Simulation summary

compound & symmetry & system & theory & remark & result & lab value \\
\hline
tetragonal N2Sr2Zn & #139 & -1% (100) biaxial strain & DFT-PBEsol & - & lowest q = 0 optical phonon frequency ν_opt (minus sign if imaginary) 107.8 1/cm & - \\
rhombohedral IMg2P & #160 & - & PBE+D3 & - & lowest q = 0 optical phonon frequency ν_opt (minus sign if imaginary) 52.25 1/cm & - \\
cubic CdO8Sc4Zn & #216 & - & DFT-PBEsol & - & lowest q = 0 optical phonon frequency ν_opt (minus sign if imaginary) 115.8 1/cm; mean high-frequency relative permittivity 4.579; directionally averaged long-wavelength refractive index 2.140; linear birefringence (e-ray index minus o-ray index) 0.000 & - \\
2H-tungsten diselenide & - & +1% (0001) biaxial strain & DFT (LDA) & - & lowest q = 0 optical phonon frequency ν_opt (minus sign if imaginary) 24.82 1/cm & - \\
orthorhombic NbP2Ta & #44 & -1.2% (010) biaxial strain & DFT (r2SCAN) & - & lowest q = 0 optical phonon frequency ν_opt (minus sign if imaginary) 164.8 1/cm & - \\
rhombohedral C3HfN6Sr & #146 & - & DFT-PBEsol & - & lowest q = 0 optical phonon frequency ν_opt (minus sign if imaginary) 91.25 1/cm & - \\
rhombohedral CGeSn2 & #160 & - & PET-OMAD-S (machine-learned potential) & - & lowest q = 0 optical phonon frequency ν_opt (minus sign if imaginary) 60.54 1/cm & - \\
orthorhombic titanium aluminide & #65 & - & DFT-PBEsol & doubtful: it relaxed to a cell whose proportions differ from the given one's by over 8% & lowest q = 0 optical phonon frequency ν_opt (minus sign if imaginary) 271.9 1/cm & - \\
orthorhombic IrO4Ti & #65 & [001] axis strained by +2%, remaining dimensions unchanged & MACE-MPA-0 (machine-learned potential) & - & lowest q = 0 optical phonon frequency ν_opt (minus sign if imaginary) -197.9 1/cm & - \\
2H-CuAlO2 & P63/mmc & +2.4% biaxial strain in the (0001) plane & DFT-PBEsol & - & lowest q = 0 optical phonon frequency ν_opt (minus sign if imaginary) 70.47 1/cm; mean high-frequency relative permittivity 5.499 & unstrained CuAlO2 (R-3m): electronic permittivity = 5.1 (single crystal, in the basal plane, fit to refractive-index dispersion from interference fringes) \\
pyrite-type RuS2 & Pa-3 & at 6 GPa & DFT (r2SCAN) & - & lowest q = 0 optical phonon frequency ν_opt (minus sign if imaginary) 183.5 1/cm & - \\
PbCaO2 & Pmma & - & DFT-PBE & - & lowest q = 0 optical phonon frequency ν_opt (minus sign if imaginary) 66.56 1/cm & - \\